Computed values

Within PBE+D3(BJ), MoSeTe (space group P-6m2) is found to have a calculated band gap of 0.59 eV. Within LDA, WSnS4 (tungsten tin sulfide) (space group Pmma, #51) (+0.5% uniaxial strain along [010]) (remark: doubtful) is found to have a density of states within about 0.4 eV of the Fermi level of 0.325 states/eV per atom. Within r2SCAN, a free-standing 2D crystal of CdSn3O4 (cadmium tin oxide) (on the lattice of MgSn3O4) (remark: doubtful) is found to have a mean electron mass of 3.34 m_e. Within PBEsol, Li3V3NbO8 (lithium vanadium niobium oxide) (space group C2/m, #12) (-1.5% biaxial strain in the (001) plane) is found to have a net moment of 0.11 μB/atom. face-centered cubic platinum was studied in SCAN, where its volume equals 14.8 Å³/atom. In experiments on Pt (Fm-3m), the volume is 15.08 Å³/atom (diffraction). Within rev-vdW-DF2, GeBi3SbTe7 (space group P3m1, #156) is found to have a volume of 32.8 Å³/atom. intermetallic ThFe4Al8 (space group I4/mmm, #139) was studied in MACE-MPA-0 (machine-learned potential), where its elastic constant C44 equals 59.03 GPa, its Poisson's ratio (Hill average) equals 0.237, its longitudinal speed of sound in a polycrystal equals 6.162 km/s, its transverse speed of sound in a polycrystal equals 3.619 km/s and its elastic Debye temperature equals 484.1 K. Within PBE, V2CoBC (space group Pnnm) is found to have a net moment of 0.00 μB/atom. Within r2SCAN, OsCrO4 (space group C2/m) is found to have a net moment of 0.26 μB/atom. CuSO3 (space group P21/m) (on the lattice of AgSO3) was studied in LDA+U, where its calculated smallest direct gap equals 0.908 eV. Within PBE, Cs2RbTaO8 (space group I-42m) (remark: doubtful) is found to have a hole mass (harmonic mean over directions) of 4.879 m_e. Within LDA, intermetallic CuSn4 (space group Ccce, #68) (-2% biaxial strain in the (001) plane) is found to have an energy relative to the unstrained cell of 7.428 meV/atom and a mean in-plane stress, positive in tension of -2.542 GPa. intermetallic CuCo6 (space group Cmcm, #63) was studied in PBEsol, where its calculated band gap equals 0.00 eV. Na3V2SbO6 (space group C2/m, #12) was studied in PBE+U, where its energy of formation equals -2.10 eV/atom. ordered Na0.5Li0.5NbO3 (space group R3, #146) was studied in PBE, where its calculated smallest direct gap equals 3.267 eV. yttrium tantalate (space group Cmmm, #65) was studied in GW (G0W0@PBE), where its calculated smallest direct gap equals 4.282 eV. Experiment gives YTaO4 (C2/c) a band gap of 5.0 eV (transmittance).